Computed values

We ran PBEsol on orthorhombic GaAl2N3 (gallium aluminum nitride) (space group #44) (-0.75% uniaxial strain along [001]) and found that its calculated smallest direct gap is 3.229 eV. Experimentally, GaAl2N3 (alloy, P63mc) has a band gap of 4.87 eV (film, optical transmittance and reflectance). When tetragonal Ca4AsBiO (space group #107) is calculated with vdW-DF, the average volume per atom is 26.0 Å³ per atom. When rhombohedral PdPbF6 (palladium lead fluoride) (space group #148) (-1% biaxial strain in the (0001) plane) is calculated with evGW0@r2SCAN, the calculated Eg is 5.01 eV. We ran r2SCAN on tetragonal Rb2SeCl4I2 (space group #87) and found that its E_f is -1.18 eV per atom. When tetragonal Hf2SiGeO8 (space group #119) is calculated with HSE06 (remark: doubtful: it includes the strain energy of another functional's geometry), the mixing enthalpy with respect to I41/amd HfSiO4 and I41/amd HfGeO4 is 5.954 meV/atom. We ran rVV10 on hexagonal CaAuB (calcium gold boride) (space group #187) and found that its E_f is -0.11 eV per atom. When BaPt3Ag2 (space group P6/mmm) (on the lattice of BaPt3Cu2) is calculated with r2SCAN, the DOS within ~0.2 eV of EF is 0.448 states/eV per atom. When trigonal Ca3SeTe2 (space group #164) is calculated with LDA, the me* is 0.37 mₑ. When tetragonal Cr-Pt compound CrPt5 (space group #123) is calculated with AM05, the DOS within ~0.2 eV of EF is 1.369 states/eV per atom, the spin polarization around the Fermi energy is 6.36 % and the largest atomic spin magnetic moment is 0.744 Bohr magnetons. We ran PBEsol on MgZnS2 (space group R3m) and found that its E_f is -1.10 eV per atom. When cubic Sc-Ag-Zn-Al compound ScAgZnAl (space group #216) (+1% biaxial strain in the (001) plane) is calculated with HSE06 (remark: doubtful: the average over energy may be far from the value at the Fermi level itself, and can even change the other way), the DOS within ~0.2 eV of EF is 0.269 states/eV per atom. When rhombohedral MgHg2Zn2S5 (magnesium mercury zinc sulfide) (space group #160) is calculated with AM05, the me* is 0.11 mₑ. When Mg4ZnSe5 (space group R-3m) is calculated with PBEsol, the average volume per atom is 19.9 Å³ per atom. When TaNbNi (space group Ima2) is calculated with r2SCAN, the average volume per atom is 15.5 Å³ per atom. When trigonal MgCd3Hg2Te6 (magnesium cadmium mercury telluride) (space group #156) is calculated with LDA, the calculated smallest direct gap is 0.203 eV. When triclinic CaIn2PbI3Br3 (space group #1) is calculated with PBEsol, the transverse wave speed cT in a polycrystalline solid is 1.012 km/s and the elastic-constant Debye temperature TD is 100.4 K.